First-principles data

When double perovskite Ba$_2$ZnWO$_6$ is calculated with revPBE+D3, the calculated VBM–CBM gap is 3.1 eV.

As measured, Cs3As (P63cm) has a = 10.783, c = 11.147 Å (single crystal, 293 K, single-crystal X-ray diffraction). We ran PBE+D3 on the cesium arsenide Cs$_3$As (P6$_3$cm, no. 185) and found that its unit cell dimension a is 10.776 angstrom and its c is 11.173 angstrom.

In experiments on CoF2 (P42/mnm), a = 4.71, c = 3.169 Å (tetragonal). When the cobalt fluoride CoF$_2$ (P4$_2$/mnm, no. 136) is calculated with r2SCAN-L, the unit cell dimension a is 4.667 angstrom and the c is 3.222 angstrom.

When Sr-åkermanite (Sr$_2$MgSi$_2$O$_7$) (P$\bar{4}$2$_1$m, no. 113) (geometry: r2SCAN) is calculated with an optimally tuned hybrid with spin-orbit coupling, the calculated direct band gap is 8.47 eV.

Experiment gives AlN (P63mc) a static permittivity of 8.5 (wurtzite, approximate). We ran LDA on 2H-AlN and found that its static dielectric constant is 9.

We ran r2SCAN+rVV10 on GdPt intermetallic (Pnma, no. 62) and found that its cohesive energy (E$_c$) is 6.46 eV per atom.

When Pb5(PO4)3Cl (P63/m) is measured, a = 9.976, c = 7.351 Å (pyromorphite). We ran LDA on lead chlorapatite (Pb$_5$(PO$_4$)$_3$Cl) and found that its unit cell dimension a is 9.838 angstrom and its c is 7.188 angstrom.

Experiment gives CsI (Pm-3m) a zone-centre LO phonon of 90 cm⁻¹ (CsCl type). When CsCl-type CsI (Pm-3m) is calculated with r2SCAN0, the highest vibrational frequency at Γ including longitudinal-transverse optical splitting is 86.1 1/cm and the LO(Γ) frequency is 86.1 1/cm.